{"formula": "ordered Sn0.75Ge0.25Se", "sg": "Pm, #6", "xc": "r²SCAN+rVV10", "bulk modulus [GPa]": 30}
{"formula": "Sc4P3S", "sg": "Pm-3m, #221", "xc": "DFT-r2SCAN", "bulk modulus [GPa]": 105}
{"formula": "ZnBe2O3", "sg": "I-4m2, #119", "xc": "DFT-r2SCAN", "bulk modulus [GPa]": 195}
{"formula": "Lu2PSe", "sg": "R-3m, #166", "xc": "r²SCAN+rVV10", "bulk modulus [GPa]": 95}
{"formula": "elpasolite K2NaFeF6", "xc": "DFT-r2SCAN", "bulk modulus [GPa]": 51}
{"formula": "Cs2ZnPb", "sg": "Cmcm, #63", "xc": "DFT-r2SCAN", "bulk modulus [GPa]": 11}
{"formula": "RbKSi6As6", "sg": "Pm, #6", "xc": "r²SCAN+rVV10", "bulk modulus [GPa]": 30}
{"formula": "Li5Mn4Ga5CrTe15", "sg": "Cm", "xc": "DFT-r2SCAN", "bulk modulus [GPa]": 33}
{"formula": "Ni2Ga3", "sg": "P-3m1, #164", "xc": "DFT-r2SCAN", "bulk modulus [GPa]": 144}
{"formula": "Lu3BiTi4O14", "sg": "R-3m, #166", "xc": "r²SCAN+U", "bulk modulus [GPa]": 204}
{"formula": "Ti2CoRu2IrAl2", "sg": "R3m, #160", "xc": "DFT-r2SCAN", "bulk modulus [GPa]": 230}
{"formula": "CaTi4N5", "sg": "R-3m", "xc": "DFT-r2SCAN", "bulk modulus [GPa]": 249}
{"formula": "cubic SrMoO3", "xc": "DFT-r2SCAN", "bulk modulus [GPa]": 191}
{"formula": "RhIrAs", "sg": "F-43m, #216", "xc": "DFT-r2SCAN", "bulk modulus [GPa]": 235}
{"formula": "orthorhombic perovskite LaCrO3", "measured": "bulk modulus = 188 GPa (high-pressure neutron powder diffraction at room temperature)", "xc": "r²SCAN+U", "bulk modulus [GPa]": 185}
{"formula": "Ga2SnSe3", "sg": "R3m, #160", "xc": "r²SCAN+rVV10", "bulk modulus [GPa]": 26}
{"formula": "TiOsIrAl", "sg": "F-43m, #216", "xc": "DFT-r2SCAN", "bulk modulus [GPa]": 261}
{"formula": "ordered PbTe0.5Se0.5", "sg": "I4_1/amd, #141", "xc": "r²SCAN+rVV10", "bulk modulus [GPa]": 48}
{"formula": "ThCuPSe", "sg": "P3m1, #156", "xc": "DFT-r2SCAN", "bulk modulus [GPa]": 76}
{"formula": "Ca2AlSbO6", "sg": "P21/c", "xc": "DFT-r2SCAN", "bulk modulus [GPa]": 183}
{"formula": "Re2GaGe2Si", "sg": "P4mm", "xc": "DFT-r2SCAN", "bulk modulus [GPa]": 206}
{"formula": "PbTi2O6", "sg": "C2/m", "xc": "r²SCAN+rVV10", "bulk modulus [GPa]": 163}
{"formula": "MgCdIn2", "sg": "I4/mmm", "xc": "r²SCAN+rVV10", "bulk modulus [GPa]": 51}
{"formula": "AgZn2AlSe4", "sg": "I-42m, #121", "xc": "DFT-r2SCAN", "bulk modulus [GPa]": 63}
{"formula": "Ca3Ga4Al7", "sg": "C2/m", "xc": "DFT-r2SCAN", "bulk modulus [GPa]": 64}
{"formula": "Ag2CdGeTe4", "sg": "Pc", "xc": "DFT-r2SCAN", "bulk modulus [GPa]": 42}
{"formula": "Y2Au2In", "sg": "P4/mbm, #127", "xc": "DFT-r2SCAN", "bulk modulus [GPa]": 89}
{"formula": "MoTeSe", "sg": "Pm, #6", "xc": "r²SCAN+rVV10", "bulk modulus [GPa]": 41}
{"formula": "Mg3Rh4Al", "sg": "R-3m, #166", "xc": "DFT-r2SCAN", "bulk modulus [GPa]": 148}
{"formula": "AgCl", "sg": "P6_3/mmc, #194", "measured": "AgCl (Fm-3m): bulk modulus = 46.3 GPa (230 K, derived from single-crystal elastic constants)", "xc": "DFT-r2SCAN", "bulk modulus [GPa]": 39}
{"formula": "Bi2MnTiO6", "sg": "P2_1, #4", "xc": "DFT-r2SCAN", "bulk modulus [GPa]": 60}
{"formula": "NaCaDyZn3O6", "sg": "P2_12_12_1, #19", "xc": "DFT-r2SCAN", "bulk modulus [GPa]": 115}